Computed values

enargite-type Cu3PS4 by vdW-DF3-opt2 -> formation enthalpy -0.3 eV atom⁻¹
hexagonal Sc3In (space group P63/mmc) by PBE+D3 -> formation enthalpy -0.3 eV atom⁻¹
cubic Ru2MnGe (space group Fm-3m), using the r²SCAN-relaxed structure by RPA (remark: from α-Mn) -> formation enthalpy -0.3 eV atom⁻¹
Ta4AlC3 (space group P63/mmc) by r²SCAN, corrected for spin-orbit coupling -> formation enthalpy -0.6 eV atom⁻¹
TbN (space group Fm-3m) by BLYP -> formation enthalpy -1.6 eV atom⁻¹ [experiment: formation enthalpy -1.8 eV/atom (powder, 298 K, oxide melt solution calorimetry)]
D022 TaPd3 (space group I4/mmm) by BEEF-vdW -> formation enthalpy -0.4 eV atom⁻¹ [experiment: formation enthalpy -144.4 kJ/mol (direct synthesis calorimetry at 1473 K)]
ZnTa2O6 (space group P42/mnm) by revPBE+D3 -> formation enthalpy -2.4 eV atom⁻¹
monoclinic NaB3O5 (space group P2_1/c) by LAK -> formation enthalpy -2.5 eV atom⁻¹ [experiment: formation enthalpy -2299.1 kJ/mol (monoclinic, 298 K)]
Na3WO4Cl (space group P4/nmm) by B3LYP -> formation enthalpy -2.3 eV atom⁻¹
orthorhombic Sr(OH)2 (space group Pnma) by BLYP -> formation enthalpy -1.9 eV atom⁻¹ [experiment: formation enthalpy -228.7 kcal/mol, or -1.983 eV/atom (298 K)]
cubic Co2MnSn (space group Fm-3m) by GGA-PBE -> formation enthalpy -0.1 eV atom⁻¹ [experiment: formation enthalpy -0.162 eV per atom (give or take 0.029, at 298 K, by direct synthesis calorimetry)]
cubic Laves phase HoRh2 by LDA -> formation enthalpy -0.8 eV atom⁻¹
orthorhombic In4Se3 (space group Pnnm) by GGA-PBEsol -> formation enthalpy -0.4 eV atom⁻¹
monoclinic CsInTe2 (space group C2/c) by HSE -> formation enthalpy -0.9 eV atom⁻¹
orthorhombic CaMgSi (space group Pnma) by vdW-DF3-opt2 -> formation enthalpy -0.5 eV atom⁻¹
C15 YbAl2 by r²SCAN+D3 -> formation enthalpy -0.5 eV atom⁻¹
rhombohedral perovskite CsGeCl3 by SCAN -> formation enthalpy -1.6 eV atom⁻¹
Cu4O3 (space group I41/amd) by RPBE -> formation enthalpy -0.4 eV atom⁻¹
gurimite (Ba3V2O8) by GGA-PBEsol -> formation enthalpy -3.0 eV atom⁻¹
CsCl-type PdAl by PET-MAD (a learned potential that was trained on r²SCAN), at its own relaxed structure and not DFT's -> formation enthalpy -0.9 eV atom⁻¹ [experiment: PdAl (phase not stated): formation enthalpy -39 kcal/mol (298 K)]
Heusler Cu2MnIn by r²SCAN+D4 -> formation enthalpy -0.1 eV atom⁻¹
wurtzite CdSe (space group P6_3mc) by r²SCANh -> formation enthalpy -0.8 eV atom⁻¹ [experiment: formation enthalpy -136.4 kJ/mol, or -0.7068 eV/atom]
1T-TiS2 (space group P-3m1) by BEEF-vdW, with its ensemble's spread -> formation enthalpy -1.3 eV atom⁻¹ [experiment: formation enthalpy -407 kJ/mol, or -1.406 eV/atom (powder, thermochemical tables of Kubaschewski et al.)]
zinc-blende BeSe by revPBE -> formation enthalpy -0.8 eV atom⁻¹
orthorhombic CuGeO3 by GGA-PBE -> formation enthalpy -1.2 eV atom⁻¹
cubic perovskite BaSnO3 by revPBE -> formation enthalpy -2.0 eV atom⁻¹
orthorhombic Fe2SiO4 (space group Pnma) by vdW-DF-cx -> formation enthalpy -1.7 eV atom⁻¹ [experiment: formation enthalpy -353.85 kcal/mol (298 K)]
Na2CdGe2S6 (space group Cc) by LAK -> formation enthalpy -0.9 eV atom⁻¹
HgIn2S4 thiospinel by PBE0 -> formation enthalpy -0.6 eV atom⁻¹
tetragonal ThOS (space group P4/nmm) by GGA-PBEsol -> formation enthalpy -3.1 eV atom⁻¹
C15 GdPt2 by r²SCAN -> formation enthalpy -1.1 eV atom⁻¹ [experiment: formation enthalpy -299.9 kJ/mol (powder, direct synthesis calorimetry)]
alpha-Sb5O7I by LDA -> formation enthalpy -1.4 eV atom⁻¹